Simulation summary

Task: estimate the PBEsol result for double perovskite strontium yttrium tantalate (under an applied pressure of 12 GPa).
Answer: theoretical band gap 3.97 eV
In the lab, Sr2YTaO6 (P21/c) at ambient pressure shows a band gap of 4.7 eV (powder, diffuse reflectance).